[r²SCAN] hexagonal S3 Ta2 (#194): ΔEf = -1.22 eV/atom
[r²SCAN] monoclinic Bi1 Hf17 O48 Sn6 (#3): ΔEf = -3.16 eV/atom
[BEEF-vdW] tetragonal Ga1 Ir4 Nb3 (#139): ΔEf = -0.44 eV/atom
[vdW-DF-cx] trigonal Ba3 Cu4 P2 (#164): ΔEf = -0.53 eV/atom
[r2SCAN+U] tetragonal Cr1 Li1 O4 Si1 (#91): ΔEf = -2.70 eV/atom
[r2SCAN+rVV10] BaGa2Te4 (P422): ΔEf = -0.93 eV/atom
[r2SCAN+rVV10] tetragonal Cu1 Li2 Nd1 O1 S1 Se1 (#129): ΔEf = -1.83 eV/atom
[r²SCAN] tetragonal As1 S3 Ta20 W4 (#99): ΔEf = -0.30 eV/atom
[HSEsol] rhombohedral Al3 Cu2 Ni1 Rh1 Zn1 (#160): ΔEf = -0.61 eV/atom
[HSEsol] triclinic Ge1 In32 S31 Sn8 (#1): ΔEf = -0.55 eV/atom
[r²SCAN] tetragonal Ge3 Mn13 Na2 (#139): ΔEf = -0.09 eV/atom
[r2SCAN+rVV10] Ba2LaCu4 (R-3m): ΔEf = -0.09 eV/atom
[r²SCAN] orthorhombic La2 Mg1 Se3 Te1 (#62): ΔEf = -1.90 eV/atom
[r²SCAN] orthorhombic Co2 Ni1 Sn6 (#71): ΔEf = -0.02 eV/atom
[r²SCAN] La2PtO4 (I4/mmm): ΔEf = -2.78 eV/atom
[r²SCAN] monoclinic As2 Ba1 Ni3 (#12): ΔEf = -0.58 eV/atom
[HSEsol] InVO4 (Cmcm): ΔEf = -2.17 eV/atom
[r²SCAN] triclinic Sn5 Te6 (#2): ΔEf = -0.21 eV/atom
[r²SCAN] trigonal Pd6 S1 (#164): ΔEf = -0.04 eV/atom
[r2SCAN+U+rVV10] orthorhombic Cu1 Mg1 O2 (#67): ΔEf = -1.91 eV/atom
[r²SCAN] epsilon-dititanium nitride: ΔEf = -1.46 eV/atom [experiment: formation enthalpy -1.373 eV/atom (handbook value quoted as experimental)]
[r²SCAN] monoclinic Bi2 Ir1 (#14): ΔEf = -0.06 eV/atom
[r²SCAN] monoclinic Ag1 Ca2 O6 Ta1 (#11): ΔEf = -2.50 eV/atom
[HSE06] Mg3ZnO4 (Pmma): ΔEf = -2.46 eV/atom